1. 2H-AuAlO2 in P63/mmc: SevenNet-l3i5 (machine-learned potential) (remark: without LO-TO splitting) top zone-centre optical mode 649 cm^-1
2. In3NPAs in No. 156: PET-OMat-S (machine-learned potential) (remark: without LO-TO splitting) top zone-centre optical mode 470 cm^-1
3. CuSn in No. 194, fixed AuSn cell: GGA-PBEsol (remark: without LO-TO splitting) top zone-centre optical mode 115 cm^-1
4. diamond-cubic germanium in No. 227: revTPSS (remark: without LO-TO splitting) top zone-centre optical mode 306 cm^-1 [experimental value: highest zone-centre phonon 301 cm⁻¹ (Raman spectroscopy)]
5. BaPbTiSnO6 in I-4: MACE-MPA-0+D3(BJ) (machine-learned potential) (remark: without LO-TO splitting) top zone-centre optical mode 722 cm^-1
6. Ga2PAs in No. 160, fixed In2PAs cell: PET-OMat-S+D3(BJ) (machine-learned potential) (remark: without LO-TO splitting) top zone-centre optical mode 266 cm^-1
7. ilmenite-type magnesium metastannate: GGA-PBEsol (remark: without LO-TO splitting) top zone-centre optical mode 615 cm^-1
8. HfSSe in P3m1, +1.5% uniaxial strain along [0001]: PBE+D3(BJ) (remark: without LO-TO splitting) top zone-centre optical mode 304 cm^-1
9. CuPt-ordered In2PAs, under biaxial strain of -2% in the (0001) plane: GGA-PBE (remark: without LO-TO splitting) top zone-centre optical mode 295 cm^-1
10. Pb2TiHfO6 in No. 99: SevenNet-0 (machine-learned potential) (remark: without LO-TO splitting) top zone-centre optical mode 775 cm^-1
11. TiMoAlC in No. 164, under biaxial strain of +2% in the (0001) plane: PET-OMat-S (machine-learned potential) (remark: without LO-TO splitting) top zone-centre optical mode 625 cm^-1
12. Al2PSb in No. 160, P = 8 GPa: PBE+D3(BJ) (remark: without LO-TO splitting) top zone-centre optical mode 472 cm^-1
13. Ti3InN4 in No. 221: PET-OMat-S (machine-learned potential) (remark: without LO-TO splitting) top zone-centre optical mode 621 cm^-1
14. 2H-gallium arsenide, under biaxial strain of +1.5% in the (0001) plane: PBE+D3(BJ) (remark: without LO-TO splitting) top zone-centre optical mode 255 cm^-1 [experimental value: GaAs (P63mc): highest zone-centre phonon 267 cm⁻¹ (nanostructure, Raman scattering at room temperature)]
15. Cu2ScGaO4 in P-3m1: RPBE (remark: without LO-TO splitting) top zone-centre optical mode 681 cm^-1
16. h-boron nitride in No. 194, +2% strain along the [1-100] axis, no transverse cell relaxation: vdW-DF-cx (remark: without LO-TO splitting) top zone-centre optical mode 1332 cm^-1 [experimental value: unstrained BN (hexagonal, P63/mmc): highest zone-centre phonon 1370 cm⁻¹ (Lorentz oscillator parameters from literature infrared data)]
17. Ge5S3Te2 in No. 139: SevenNet-0 (machine-learned potential) (remark: without LO-TO splitting) top zone-centre optical mode 195 cm^-1
18. AuCuV2S4 in No. 187: PET-OMat-S (machine-learned potential) (remark: without LO-TO splitting) top zone-centre optical mode 479 cm^-1
19. SrPbZrHfO6 in No. 82: MACE-MPA-0 (machine-learned potential) (remark: without LO-TO splitting) top zone-centre optical mode 763 cm^-1
20. AlB2-type NbB2 in P6/mmm, +2.4% biaxial strain in the (0001) plane: optB88-vdW (remark: without LO-TO splitting) top zone-centre optical mode 674 cm^-1
21. ε-TiH2 in I4/mmm, +1.6% biaxial strain in the (001) plane: PET-OMAD-S (machine-learned potential) (remark: without LO-TO splitting) top zone-centre optical mode 1350 cm^-1
22. CdGe2Cl6 in No. 164: rVV10 (remark: without LO-TO splitting) top zone-centre optical mode 254 cm^-1
23. NiSn3P4 in No. 121: MACE-MPA-0 (machine-learned potential) (remark: without LO-TO splitting) top zone-centre optical mode 319 cm^-1
24. ScGaN2 in P3m1, on the lattice of InGaN2: DFT-LDA (remark: without LO-TO splitting) top zone-centre optical mode 597 cm^-1